DFT results

Task: estimate the PET-OMat-S+D3(BJ) (machine-learned potential) result for the (010) surface of InAl3As4 in Cm (6.1 Å film).
Answer: surface formation energy 0.89 J m⁻²

Q: What does vdW-DF-C09 give for Ca2TiSnO6 in P4/mmm (remark: doubtful)?
A: The reciprocal of the direction-averaged inverse hole effective mass is 1.141 m_e.

Task: estimate the LDA result for a 2D sheet of 2H-I$_{2}$Pb (4 layers).
Answer: valence band maximum below the vacuum level 6.16 eV

Q: What does MACE-MPA-0 (machine-learned potential) give for a (010)-oriented surface of ordered In$_{0.25}$Ga$_{0.75}$As$_{0.25}$P$_{0.25}$Sb$_{0.5}$ in Cm (4.2 Å film)?
A: The surface formation energy is 0.39 J m⁻².

Q: What does GFN1-xTB (tight binding) give for ordered Ge$_{0.7}$Si$_{0.3}$ in Imm2?
A: The K$_{0}$ is 74 GPa.

Task: estimate the vdW-DF result for Al$_{2}$C$_{3}$Hf$_{5}$ in R$\bar{3}$m (remark: doubtful: it includes the strain energy of another functional's geometry).
Answer: heat of formation -0.83 eV/atom

Q: What does HSE06@PBE give for a (110)-oriented surface of R-Nb$_{2}$O$_{5}$ in C2/m (3.7 Å film)?
A: The computed E$_{g}$^dir is 4.619 eV.
Experimentally, bulk Nb2O5 (orthorhombic, Pbam) has a band gap of 3.5 eV.

Q: What does HSE06@PBE give for a (100)-oriented surface of IrSbTe in Pca2$_{1}$ (12.8 Å film)?
A: The computed E$_{g}$^dir is 0.768 eV.

Task: estimate the LDA result for a 2D sheet of MoSTe in P6$_{3}$mc (2 layers).
Answer: cleaving energy 0.49 J m⁻²

Q: What does PET-OMat-S (machine-learned potential) give for a (010)-oriented surface of ordered Ga$_{0.2}$Al$_{0.8}$As in Cm (4.0 Å film)?
A: The surface formation energy is 0.55 J m⁻².

Q: What does r2SCAN give for In4GaAs5 in Cm?
A: The cell parameter a is 7.380 Å, the lattice parameter b is 4.261 Å and the c-axis length is 17.58 Å.

Q: What does PBE give for RhIr3O8 in P2/m?
A: The density of states N(E) averaged over approximately E$_{F}$ ± 0.4 eV is 0.501 states/eV per atom.

Task: estimate the MACE-MPA-0 (machine-learned potential) result for neutral tantalum on the tungsten site in S$_{2}$Se$_{2}$TaW in P$\bar{6}$m2 (24-atom cell, from the pure elements) (remark: doubtful: it includes the strain energy of another functional's geometry).
Answer: formation energy -0.95 eV

Q: What does r2SCAN+D3(BJ) give for a 2D sheet of 1T-Te$_{2}$V in P$\bar{3}$m1 (1 layer)?
A: The work function is 4.96 eV.
As measured, Te2V (P-3m1) has a work function of 4.7 eV (film, 1 layer, (001) face, 300 K, synchrotron photoemission).

Q: What does rev-vdW-DF2 give for Ge$_{3}$Si$_{2}$Sn in Pmn2$_{1}$?
A: The computed E$_{g}$^dir is 0.220 eV.

Q: What does r2SCAN give for the neutral nitrogen self-interstitial in AlN$_{5}$Sc$_{3}$Y in Cm (50-atom cell)?
A: The largest displacement of a host atom is 0.668 Å.